crystal	space group	case	theory	remark	result	measured
beta-Si3N4	P63/m	C substituting for N (site 1 of 2), substitution level 1/24	DFT-LDA	-	calculated largest spacing between adjacent energy levels near the Fermi level 2.926 eV; calculated gap between the highest occupied and lowest unoccupied levels 0.424 eV	undoped Si3N4 (amorphous): band gap = 5.0 eV (approximate value)
zincblende BN	-	C substituting for N, substitution level 1/27	GGA-PBEsol	-	calculated largest spacing between adjacent energy levels near the Fermi level 3.964 eV; calculated gap between the highest occupied and lowest unoccupied levels 0.000 eV	undoped BN (zincblende, F-43m): band gap = 6.2 eV (298 K)
SnGe2Si3N8	Pm	Ga substituting for Ge (site 1 of 2), substitution level 1/4	GGA-PBE	-	calculated largest spacing between adjacent energy levels near the Fermi level 2.754 eV; calculated gap between the highest occupied and lowest unoccupied levels 0.000 eV	-
Ga2SeS	P-6m2	-	mBJ	-	calculated largest spacing between adjacent energy levels near the Fermi level 2.068 eV; calculated gap between the highest occupied and lowest unoccupied levels 2.068 eV	-
Al3As2Sb	P3m1	P substituting for As (site 1 of 2), 1 in 8	HSE06 hybrid DFT	-	calculated largest spacing between adjacent energy levels near the Fermi level 1.366 eV; calculated gap between the highest occupied and lowest unoccupied levels 1.366 eV	-
NaLiNb2O6	R3	-	PBE0@PBE	-	calculated largest spacing between adjacent energy levels near the Fermi level 5.797 eV; calculated gap between the highest occupied and lowest unoccupied levels 5.797 eV	-
Ga4Te2SeS	P3m1	neutral S-on-Se antisite defect, 32-atom simulation cell	r²SCAN+D3(BJ)	-	calculated largest spacing between adjacent energy levels near the Fermi level 0.484 eV; calculated gap between the highest occupied and lowest unoccupied levels 0.484 eV	-
α-Al2O3	-	neutral O self-interstitial, 40-atom simulation cell	PBE0+D4	-	calculated largest spacing between adjacent energy levels near the Fermi level 8.004 eV; calculated gap between the highest occupied and lowest unoccupied levels 8.004 eV	undoped Al2O3 (α (sapphire), R-3c): band gap = 8.8 eV
Zn6S2Se3Te	P3m1	neutral missing Zn atom (site 5 of 6), 36-atom simulation cell	SCAN	doubtful	calculated largest spacing between adjacent energy levels near the Fermi level 0.932 eV	-
MgZnO2	R-3m	neutral Mg vacancy, 28-atom cell	PBE+D3	-	calculated largest spacing between adjacent energy levels near the Fermi level 2.599 eV; calculated gap between the highest occupied and lowest unoccupied levels 0.000 eV	Mg0.5Zn0.5O (alloy): band gap = 4.5 eV (film)
LaScAl2O6	Imm2	neutral Sc-on-La antisite defect, 40-atom simulation cell	GGA-PBE	-	calculated largest spacing between adjacent energy levels near the Fermi level 3.606 eV; calculated gap between the highest occupied and lowest unoccupied levels 3.606 eV	-
NaGe2N3	Cmc21	O substituting for N (4-fold site), substitution level 1/18	r2SCAN meta-GGA	-	calculated largest spacing between adjacent energy levels near the Fermi level 2.347 eV; calculated gap between the highest occupied and lowest unoccupied levels 0.000 eV	-
CuPt-ordered Ga2PAs	-	Al substituting for Ga (next to 3 As and 1 P), substitution level 1/14	GGA-PBE	-	calculated largest spacing between adjacent energy levels near the Fermi level 0.792 eV; calculated gap between the highest occupied and lowest unoccupied levels 0.792 eV	undoped Ga2PAs (alloy, F-43m): band gap = 2.0 eV (300 K)
InAlN2	P3m1	Si substituting for N (next to 3 Al and 1 In), substitution level 1/18	GGA-PBEsol	-	calculated largest spacing between adjacent energy levels near the Fermi level 0.229 eV; calculated gap between the highest occupied and lowest unoccupied levels 0.000 eV	Al0.5In0.5N (alloy, wurtzite, P63mc): optical gap = 2.56 eV (film, sputtered on sapphire, degenerate n-type 10^20-10^21 cm-3, Burstein-Moss shifted)
In5AlP2As4	Pm	-	r²SCAN+D3(BJ)	-	calculated largest spacing between adjacent energy levels near the Fermi level 0.432 eV; calculated gap between the highest occupied and lowest unoccupied levels 0.432 eV	-
cubic BaF2	Fm-3m	-	r2SCAN meta-GGA	-	calculated largest spacing between adjacent energy levels near the Fermi level 7.242 eV; calculated gap between the highest occupied and lowest unoccupied levels 7.242 eV	band gap = 11.0 eV (cubic fluorite)
tetragonal BaTiO3	-	neutral missing O atom (next to 2 Ti), 30-atom simulation cell	GGA-PBEsol	doubtful: the moment doesn't fit the electron count, so bands are partly filled on this k-mesh	calculated largest spacing between adjacent energy levels near the Fermi level 1.823 eV; calculated gap between the highest occupied and lowest unoccupied levels 0.000 eV	undoped BaTiO3 (P4mm): band gap = 3.3 eV
Ga2Al2P3As	Pmm2	neutral Al-on-P antisite defect (site 1 of 2), 32-atom simulation cell	PBE+D3(BJ)	-	calculated largest spacing between adjacent energy levels near the Fermi level 0.331 eV; calculated gap between the highest occupied and lowest unoccupied levels 0.000 eV	-
GaAl2As2Sb	P3m1	-	PBE0	-	calculated largest spacing between adjacent energy levels near the Fermi level 1.503 eV; calculated gap between the highest occupied and lowest unoccupied levels 1.503 eV	-
Ge3N4	I-43d	Sb substituting for Ge, substitution level 1/12	GGA-PBEsol	-	calculated largest spacing between adjacent energy levels near the Fermi level 1.024 eV; calculated gap between the highest occupied and lowest unoccupied levels 0.000 eV	-
MoTe2	-	Re substituting for Mo in a sheet, 25% Re doping	MS2	-	calculated largest spacing between adjacent energy levels near the Fermi level 0.581 eV; calculated gap between the highest occupied and lowest unoccupied levels 0.000 eV	-
spinel ZnGa2O4	-	N substituting for O, 12.5% N doping	HSE06 hybrid DFT	-	calculated largest spacing between adjacent energy levels near the Fermi level 2.326 eV; calculated gap between the highest occupied and lowest unoccupied levels 0.000 eV; total spin moment per cell 1 Bohr magnetons; largest local magnetic moment (spin contribution) 0.501 Bohr magnetons	-
2H-WSSe	-	-	PBE+D3(BJ)	-	calculated largest spacing between adjacent energy levels near the Fermi level 0.806 eV; calculated gap between the highest occupied and lowest unoccupied levels 0.806 eV	WSSe (P3m1): optical gap = 1.9 eV (film, 1 layer, 0 K, photoluminescence)
Sr2Ca2SiGe	Pmn21	La substituting for Ca (next to 1 Ge and 3 Si), substitution level 1/8	AM05	-	calculated largest spacing between adjacent energy levels near the Fermi level 0.340 eV; calculated gap between the highest occupied and lowest unoccupied levels 0.000 eV	-
hexagonal Ge2Sb2Te5	-	P substituting for Te (next to 3 Sb), 5% P doping	DFT-LDA	-	calculated largest spacing between adjacent energy levels near the Fermi level 0.293 eV; calculated gap between the highest occupied and lowest unoccupied levels 0.000 eV	undoped Ge2Sb2Te5 (hexagonal, P-3m1): optical gap = 0.5 eV
ZnIn2S4	I-4	Sn substituting for In (site 1 of 2), 25% Sn	WC	-	calculated largest spacing between adjacent energy levels near the Fermi level 0.827 eV; calculated gap between the highest occupied and lowest unoccupied levels 0.000 eV	undoped ZnIn2S4 (phase not stated): band gap = 2.4 eV
CdTeMoO6	P-421m	Zn substituting for Cd, substitution level 1/4	PBE+D3(BJ)	-	calculated largest spacing between adjacent energy levels near the Fermi level 3.055 eV; calculated gap between the highest occupied and lowest unoccupied levels 3.055 eV	undoped CdTeMoO6 (tetragonal, P-421m): band gap = 3.59 eV
nitratine (NaNO3)	-	neutral missing N atom, 40-atom simulation cell	HSE06@PBE	doubtful	calculated largest spacing between adjacent energy levels near the Fermi level 3.315 eV	-
KAgO2	Cmcm	Sr substituting for K, 12.5% Sr doping	GGA-PBEsol	doubtful: the moment doesn't fit the electron count, so bands are partly filled on this k-mesh	calculated largest spacing between adjacent energy levels near the Fermi level 0.793 eV; calculated gap between the highest occupied and lowest unoccupied levels 0.000 eV	-
wurtzite MgTe	P63mc	-	AM05	-	calculated largest spacing between adjacent energy levels near the Fermi level 2.598 eV; calculated gap between the highest occupied and lowest unoccupied levels 2.598 eV	band gap = 3.49 eV (β, wurtzite, direct)
TiO2-B	-	N substituting for O (site 3 of 4), 6.25% N doping	HSE06 hybrid DFT	doubtful	calculated largest spacing between adjacent energy levels near the Fermi level 2.233 eV	TiO2 (TiO2 (B), C2/m): band gap = 3.0 eV (n-type)
Sn3GeO8	Cmmm	-	PBE0@PBE	-	calculated largest spacing between adjacent energy levels near the Fermi level 3.420 eV; calculated gap between the highest occupied and lowest unoccupied levels 3.420 eV	-